ClIO2PbSrZn in Cm, #8
functional: optB88-vdW
hole mass (harmonic mean over directions): 0.949 m_e

ordered AlAs0.25Sb0.75 in Pmm2, #25
functional: MACE-MPA-0 (machine-learned potential)
volume: 28.1 Å³/atom

TaNb2Mo3 in Cmmm
functional: PBEsol
density of states within about 0.2 eV of the Fermi level: 0.645 states/eV per atom
shear modulus (Hill average): 81.53 GPa
Young's modulus (Hill average): 219.3 GPa
Drude plasma energy (mean over directions): 7.799 eV
resistivity times mean free path, ρλ (mean over directions): 6.946 10⁻¹⁶ Ω m²
Poisson's ratio (Hill average): 0.345

GaRhSr in P4/nmm, #129, biaxially strained by -0.75% in the (001) plane
functional: AM05
volume: 23.3 Å³/atom

PbSn2ZnS4 in Cm, -3% biaxial strain in the (100) plane
functional: r²SCAN
static dielectric constant: 22.4

wurtzite ZnO in P63mc
functional: optB88-vdW
calculated smallest direct gap: 0.962 eV
experimental value: band gap 3.37 eV (powder, 10 K, photoluminescence)

CuNbRuW in P2/m, #10
functional: PBEsol
density of states within about 0.2 eV of the Fermi level: 0.683 states/eV per atom
mean Fermi velocity: 4.630 10⁵ m/s
shear modulus (Hill average): 88.52 GPa
Young's modulus (Hill average): 237.9 GPa
Drude plasma energy (mean over directions): 5.955 eV
resistivity times mean free path, ρλ (mean over directions): 8.143 10⁻¹⁶ Ω m²

SrAl2Te4 in I422, -1.5% biaxial strain in the (001) plane
functional: WC
volume: 31.5 Å³/atom

Mg2O8Sb2Sr in R-3, #148
functional: PBEsol
formation energy: -1.98 eV/atom

ordered Hf0.5Zr0.5S0.75Se1.25 in P3m1, #156
functional: rev-vdW-DF2
formation energy: -1.55 eV/atom

CoNi4Pt3 in P4/mmm, #123
functional: PBEsol
remark: without LO-TO splitting
highest zone-center phonon: 256 cm-1

TiMo2Se6 in P3m1
functional: MS-B86bl
remark: doubtful: it includes the strain energy of another functional's geometry
formation energy: -0.71 eV/atom

Ca2Rh2Hg in Immm
functional: PBEsol
density of states within about 0.2 eV of the Fermi level: 0.692 states/eV per atom
shear modulus (Hill average): 30.73 GPa
Young's modulus (Hill average): 82.03 GPa
Poisson's ratio (Hill average): 0.335
longitudinal speed of sound in a polycrystal: 4.004 km/s
transverse speed of sound in a polycrystal: 1.996 km/s

F2FrK in R-3m, #166, biaxially strained by -1.2% in the (0001) plane
functional: PBEsol
remark: without LO-TO splitting
highest zone-center phonon: 244 cm-1

Be4CsP3 in P4/mmm, #123
functional: LDA
calculated band gap: 0.63 eV

ordered Pd2In0.5Ga0.5Al2 in C2/m, #12, under uniaxial strain of -1% in the [001] direction
functional: HISS
volume: 16.6 Å³/atom